DFT results

Calculations on In₄PSbAs₂ (Pmm2) with GGA-PBE yield a ΔE_f of -0.2 eV per atom.
With r2SCAN+rVV10, we obtain for Pt₃Sc₂Si₂ (Pbam) a density of electronic states g(E) within roughly 0.4 eV on either side of the Fermi level of 0.202 states/eV per atom.
With non-SCC DFTB (tight binding), we obtain for alpha-quartz SiO₂ an average volume per atom of 12 Å³/atom. As measured, it has a volume of 12.58 Å³/atom (298 K, diffraction).
With GGA-PBEsol, we obtain for CdSnTe₂ (R3̄m) an average volume per atom of 29 Å³/atom.